DFT results

With GGA-PBEsol, we obtain for TiTa<sub>3</sub>Nb<sub>4</sub> (P4/mmm, no. 123) a V/N of 17.4 Å3/atom.

With optB88-vdW, we obtain for LaCoP (I4<sub>1</sub>md, no. 109) (fixed LaRhP cell) a net spin moment of 0.14 Bohr magnetons per atom.

With GFN1-xTB (tight binding), we obtain for Sn2GeSi5 (Cmm2) a V/N of 23.6 Å3/atom.

Calculations on Ta2NiAl3 (P63/mmc) with mBEEF yield a V/N of 14.3 Å3/atom.

Calculations on LiNbCoAl (F-43m, no. 216) with GGA-PBEsol yield a V/N of 12.8 Å3/atom.

Calculations on MnPt5Fe2 (I4/mmm) with HSEsol (remark: not the ground state) yield a net spin moment of 1.60 Bohr magnetons per atom.

With rVV10, we obtain for HfZrTiS6 (#8) a softest optical mode frequency at q = 0 (negative if unstable) of -76.50 cm⁻¹.

Calculations on KH2N (P21/m) with r²SCAN+D4 yield a V/N of 12.9 Å3/atom. Measurements on it find a volume of 13.86 Å³/atom (diffraction).